ordered Sn0.5Ge0.5O2 (space group Cmmm, no. 65), +2% biaxial strain in the (001) plane | DFT-PBE | theoretical energy gap: 0.55 eV
ordered Mg0.5Cd0.25Zn0.25O (space group Pm, no. 6) | AM05 | theoretical energy gap: 1.19 eV
CuMnSb (space group I-4m2), +2% biaxial strain in the (001) plane | rSCAN | theoretical energy gap: 0.00 eV [measured: unstrained CuMnSb (F-43m): band gap 0 eV (a metal, no gap)]
rutile F2Mg (space group P4_2/mnm, no. 136), started as Pnnm | HSE06@PBE | theoretical energy gap: 9.68 eV [measured: band gap 12.4 eV (reflectance)]
MoNbSe4 (space group P-6m2), -1.6% biaxial strain in the (0001) plane | DFT (LDA) | theoretical energy gap: 0.00 eV
CSi (space group P-6m2, no. 187), started as P-6m2 | hybrid DFT (HSE06) | theoretical energy gap: 2.40 eV [measured: CSi (6H): band gap 3.0 eV (approximate value)]
PbSi3CGe3 (space group R3m) | WC | theoretical energy gap: 0.00 eV
HfO8Si2Sn (space group I-4m2, no. 119) | HSE06@PBE | theoretical energy gap: 4.40 eV
ordered In0.5Ga0.5N (space group P3m1, no. 156) | GW (G0W0 from PBE) | theoretical energy gap: 0.95 eV [measured: In0.5Ga0.5N (alloy, wurtzite, P63mc): band gap 1.75 eV (film, 295 K, optical absorption)]
BaPbSn2O6 (space group I-42m) | HSE06@PBE | theoretical energy gap: 2.20 eV
Mg5PbS3Se3 (space group Cm, no. 8) | DFT (r2SCAN) | theoretical energy gap: 2.57 eV
CNb3S2 (space group P-3m1, no. 164), at 12 GPa | LAK | theoretical energy gap: 0.00 eV
AlIn2Sb3 (space group P3m1, no. 156) | GW (G0W0 from PBE) | theoretical energy gap: 0.70 eV
AlC2Ta3 MAX phase, -1.5% uniaxial strain along [0001] | DFT-PBE | theoretical energy gap: 0.00 eV
ordered Mg0.5Hg0.5Se0.5Te0.5 (space group R3m, no. 160) | HSE06@PBE | theoretical energy gap: 1.02 eV
N7Nb6Ta (space group P-6m2, no. 187), -1.2% biaxial strain in the (0001) plane | DFT-PBE | theoretical energy gap: 0.00 eV
C3Si2Ti (space group I-4m2, no. 119), +1% biaxial strain in the (001) plane | GW (G0W0 from PBE) | theoretical energy gap: 1.34 eV
Se3Te (space group P4/mmm, no. 123), +1.6% uniaxial strain along [001], other dimensions held | DFT-PBEsol | theoretical energy gap: 0.00 eV
fcc Ir (space group Fm-3m), at 4.5 GPa | DFT-PBEsol | theoretical energy gap: 0.00 eV [measured: Ir (fcc, Fm-3m) at ambient pressure: band gap 0 eV (a metal, no gap)]
ordered Sc0.25Ga0.5Al0.25N (space group P-42m, no. 111), at 12 GPa | hybrid DFT (HSE06) | theoretical energy gap: 4.27 eV
CdMnTe2 (space group Cm, no. 8), +0.75% biaxial strain in the (001) plane | DFT-PBEsol | theoretical energy gap: 0.91 eV [measured: unstrained CdMnTe2 (alloy, F-43m): band gap 2.1 eV (293 K, optical absorption edge)]
ordered Ge0.125Si0.875 (space group Pm, no. 6), -1.2% uniaxial strain along [001] | AM05 | theoretical energy gap: 0.18 eV
AlMn2Nb (space group Fm-3m, no. 225), no spin | DFT-PBE | theoretical energy gap: 0.00 eV
NbS4V (space group P-6m2, no. 187) | hybrid DFT (HSE06) | theoretical energy gap: 0.00 eV
BiCoO3 (space group P4mm, no. 99), at 5 GPa | PBE+rVV10L+U | theoretical energy gap: 0.59 eV [measured: BiCoO3 (tetragonal perovskite, P4mm) at ambient pressure: band gap 1.7 eV (powder, soft X-ray emission and absorption)]
hexagonal BN, +0.8% uniaxial strain along [1-100] | non-SCC DFTB+LJ (tight binding) | theoretical energy gap: 3.39 eV [measured: unstrained BN (hexagonal, P63/mmc): band gap 5.8 eV (298 K)]
O2Ti (anatase), -2.25% uniaxial strain along [001], other dimensions held | GFN1-xTB (tight binding) | theoretical energy gap: 1.72 eV [measured: unstrained O2Ti (anatase, I41/amd): band gap 3.2 eV (bulk value)]
Au7NaO4 (space group C2/m, no. 12) | PBEsol0 | theoretical energy gap: 2.35 eV
LiO3Ta (space group Cmcm, no. 63) | optB88-vdW | theoretical energy gap: 3.57 eV [measured: LiO3Ta (R3c): band gap 4.7 eV]
Al (space group I4/mmm, no. 139) | DFT-PBE | theoretical energy gap: 0.00 eV [measured: Al (phase not stated): band gap 0 eV (a metal, no gap)]
InN6Sc5 (space group P2/m, no. 10) | PBEsol0 | theoretical energy gap: 2.21 eV
Ag3CuIn8 (space group C222), -0.8% uniaxial strain along [100] | DFT-PBE | theoretical energy gap: 0.00 eV